rev-vdW-DF2 predicts that Ni2O5Pb3 in Cmmm has a theoretical band gap E_g of 0.00 eV.

B3LYP gives β-InSe in P6_3/mmc (+2.25% shear strain between [11-20] and [1-100]) a theoretical band gap E_g of 1.53 eV. Experimentally, unstrained InSe (P63/mmc) has a band gap of 1.34 eV (12 K, photoluminescence).

HSE06+D3 gives CTe2 in P4_2/mnm a theoretical band gap E_g of 1.66 eV.

r2SCAN gives Cd8S3Se4Te in P4/mmm a theoretical band gap E_g of 0.00 eV.

optB86b-vdW gives Sn2MnTe4 in C2/m (spins up-up-down) a theoretical band gap E_g of 0.00 eV.

HSE06 gives low-temperature monoclinic BaBiO3 in P2_1/c (+3% biaxial strain in the (001) plane) a theoretical band gap E_g of 0.60 eV.

PBEsol+SOC predicts that HfO8Ta2Ti in P2/m has a theoretical band gap E_g of 0.00 eV.

PBEsol+SOC predicts that Ce2CuMnSi4 in Amm2 has a theoretical band gap E_g of 0.00 eV.

TPSS predicts that c-BN (-2% biaxial strain in the (111) plane) has a theoretical band gap E_g of 4.57 eV. Measurements on unstrained BN (cubic, F-43m) find a band gap of 6.17 eV (single crystal, indirect, derived from free exciton emission, cathodoluminescence).

HSE06 predicts that AlCo2Cu2Ni in Imm2 (on the lattice of IrCo2Cu2Al) has a theoretical band gap E_g of 0.00 eV.

PBEsol gives Ta3B4 in Immm (-1.2% biaxial strain in the (001) plane) a theoretical band gap E_g of 0.00 eV.

HSE06 predicts that TlPb2F5 in I4/mmm (on the lattice of CsPb2F5) has a theoretical band gap E_g of 4.74 eV.

HSEsol predicts that As2CuLuZn in P3m1 has a theoretical band gap E_g of 0.52 eV.

HSE06 gives CoNb5W4 in P4/mmm (+1.5% biaxial strain in the (100) plane) (remark: not the ground state; doubtful) a theoretical band gap E_g of 0.00 eV.

PBEsol+DMFT predicts that Fe6GaGe in P-6m2 (-3% biaxial strain in the (0001) plane) has a theoretical band gap E_g of 0.00 eV.

HSEsol predicts that AgH6IrLi2 in P-3m1 (-1% biaxial strain in the (0001) plane) has a theoretical band gap E_g of 2.84 eV.